DFT results

PbTiSiO5 (C2/c) by r2SCAN -> volume 12.4 Å³ per atom
RbSiH<sub>3</sub> (R3m, #160) by r2SCAN -> volume 20.7 Å³ per atom
ZrLiON (P4/mmm, #123) by r2SCAN -> volume 10.6 Å³ per atom
NaMg2As2H (P4mm) by PBE -> volume 24.0 Å³ per atom
SnHgK<sub>2</sub>Te<sub>4</sub> (I-42m, #121) by HSE06 -> volume 35.5 Å³ per atom
YLiAsH (P-6m2, #187) by r2SCAN -> volume 14.5 Å³ per atom
KBCN (Ima2, #46) by r2SCAN+rVV10 -> volume 17.9 Å³ per atom
PbAgLi<sub>2</sub> (Fm-3m, #225) by PBE -> volume 18.5 Å³ per atom [expt.: PbAgLi2 (F-43m): volume = 18.61 Å³/atom (diffraction)]
LiMnB4 (P6/mmm) by PBE -> volume 8.3 Å³ per atom
PdTa<sub>4</sub>Hf<sub>3</sub> (P4/mmm, #123) by r2SCAN -> volume 18.9 Å³ per atom
NbHf<sub>2</sub>YO<sub>8</sub> (P2/c, #13) by r2SCAN -> volume 11.7 Å³ per atom
Cu<sub>6</sub>MgPr<sub>2</sub> (C2/m, #12) by r2SCAN -> volume 17.1 Å³ per atom